Simulation summary

crystal & symmetry & theory & volume in a learned potential, at its own relaxed structure [Å³ per atom] & formation energy in a learned potential, at its own relaxed structures [eV per atom] & energy above rivals in a learned potential, at its own relaxed structures [meV per atom] & expt. \\
\hline
Mg3TeO5 & P-1 & the learned potential PET-MAD, at its own relaxed structure and not DFT's & 11.66 & -2.281 & 102 & - \\
Gd8Zr7O26 & P-1 & the learned potential PET-OMATPES, at its own relaxed structure and not DFT's & 13.43 & -3.718 & 58 & - \\
U2VIr3 & P63/mmc & the learned potential PET-OMATPES, at its own relaxed structure and not DFT's & 17.54 & -0.692 & -11 & - \\
Al3O5H & C2/m & the learned potential PET-MAD, at its own relaxed structure and not DFT's & 8.57 & -2.850 & 98 & - \\
ScRu3Au & P3 & the learned potential PET-MAD, at its own relaxed structure and not DFT's & 15.92 & -0.298 & 99 & - \\
high-pressure uranium(VI) oxide & - & the learned potential PET-OMATPES, at its own relaxed structure and not DFT's & 13.29 & -3.244 & 23 & UO3 (Pm-3m): volume = 18.06 Å³/atom (diffraction); UO3 (β, orthorhombic): formation enthalpy = -291.8 kcal/mol \\
CaIr3 & Pm-3m & the learned potential PET-MAD, at its own relaxed structure and not DFT's & 16.13 & 0.035 & 433 & - \\
Ba2ScVN4 & Pca21 & the learned potential PET-OMATPES, at its own relaxed structure and not DFT's & 17.29 & -1.353 & 163 & - \\
Ba2NiGe2P5 & C2/m & the learned potential PET-OMATPES, at its own relaxed structure and not DFT's & 22.40 & -0.552 & 193 & - \\
Ba2CuBO5 & P21/m & the learned potential PET-MAD, at its own relaxed structure and not DFT's & 15.33 & -2.388 & 46 & - \\
W3Sb7 & Im-3m & the learned potential PET-MAD, at its own relaxed structure and not DFT's & 22.54 & 0.185 & 185 & - \\
LaAg5 & P6/mmm & the learned potential PET-MAD, at its own relaxed structure and not DFT's & 21.04 & -0.165 & 25 & - \\